r²SCAN predicts that PZT 50/50 (Cm, monoclinic) (under biaxial strain of -3% in the (010) plane) (remark: without LO-TO splitting) has a highest optical phonon frequency at Γ of 794 cm⁻¹.
PET-MAD-S 1.6 (machine-learned potential) predicts that strontium aluminum tantalate (I4/m, tetragonal) has a bulk modulus B of 176 GPa.
HSE06 predicts that LaTi2PdAu (I4mm) has an average DOS within approximately ±0.2 eV of the Fermi level of 0.666 states/eV per atom.
rVV10 predicts that CaAgSeCl (R-3m, rhombohedral) has a m<sub>h</sub>* (harmonic average over directions) of 0.697 m0, a G<sub>H</sub> of 15.74 GPa, a modulus of elasticity (Hill average) of 41.21 GPa, an elastic constant C<sub>11</sub> of 70.31 GPa and an elastic constant C<sub>12</sub> of 36.92 GPa.
PBEsol predicts that InMoO<sub>4</sub>F (C2/m, monoclinic) (+1.5% strain applied along the [001] axis) (remark: without LO-TO splitting) has a highest optical phonon frequency at Γ of 976 cm⁻¹.
HSE06 predicts that Sr2CdAsSb (Cmc21) (+1.5% biaxial strain in the (010) plane, other dimensions held) (remark: without LO-TO splitting) has a highest optical phonon frequency at Γ of 159 cm⁻¹.
PBEsol predicts that AgCd<sub>2</sub>AlS<sub>4</sub> (I-42m, tetragonal) (remark: doubtful) has a mean clamped-ion dielectric constant of 6.223, a Tr(κ<sub>L</sub>)/3 at room temperature of 2.936 W/m-K, an in-plane (⊥ c) lattice thermal conductivity at room temperature of 3.052 W/m-K, a lattice thermal conductivity parallel to c (300 K) of 2.703 W/m-K, a Tr(κ<sub>L</sub>)/3 at room temperature with zero isotopic mass variance of 2.958 W/m-K and a direction-averaged n(0) of 2.495.
PBEsol predicts that HfScTa<sub>2</sub>Ga<sub>2</sub> (Imma, orthorhombic) has a formation energy from the elements of -0.37 eV atom⁻¹.
r2SCAN+D3(BJ) predicts that titanium disulfide (R3m, rhombohedral) has a mean atomic volume of 19.2 Å³ per atom. When TiS2 (C2/m) is measured, the volume is 39.12 Å³/atom (diffraction).
PET-OMat-S+D3(BJ) (machine-learned potential) predicts that Sn<sub>2</sub>Se<sub>3</sub>S (C2, monoclinic) (remark: doubtful: it relaxed to a cell whose proportions differ from the given one's by over 8%) has a polycrystalline transverse sound velocity of 1.628 km/s and a Debye temperature (elastic) of 175.1 K.
PBEsol predicts that D019 Fe<sub>3</sub>Sn (P6<sub>3</sub>/mmc, hexagonal) (+1% strain applied along the [1-100] axis) has a net magnetization of 1.65 μB/atom. Experiment gives unstrained Fe3Sn (P63/mmc) a saturation moment per atom of 1.7 μB (single crystal, 2 K, SQUID magnetometry).
MACE-MPA-0 (machine-learned potential) gives Sc<sub>3</sub>MnPb<sub>2</sub> (P-3m1, trigonal) a G<sub>H</sub> of 16.83 GPa, a modulus of elasticity (Hill average) of 46.30 GPa, a Γ-point frequency of the computational cell's topmost phonon branch of 192.6 cm⁻¹, a VRH Poisson's ratio of 0.376, a longitudinal wave velocity of the polycrystalline aggregate of 3.366 km/s and a polycrystalline transverse sound velocity of 1.502 km/s.
BEEF-vdW gives HfZr<sub>2</sub>Pt<sub>3</sub>Ga<sub>3</sub> (Amm2, orthorhombic) an average DOS within approximately ±0.2 eV of the Fermi level of 0.282 states/eV per atom.
HSE06 gives Cs<sub>2</sub>SI<sub>3</sub>ClBr<sub>2</sub> (Fmm2, orthorhombic) (remark: doubtful: it includes the strain energy of another functional's geometry) a mixing energy relative to Cs<sub>2</sub>SCl<sub>4</sub>Br<sub>2</sub> and Cs<sub>2</sub>SI<sub>4</sub>Br<sub>2</sub> in the I4/mmm structure of 9.343 meV/atom.
r²SCAN predicts that AuNiSn4 (P4/mmm) has a mean atomic volume of 22.7 Å³ per atom.
HSE06 predicts that Pt<sub>5</sub>AlGa (P4/mmm, tetragonal) has a calculated E<sub>g</sub> of 0.00 eV.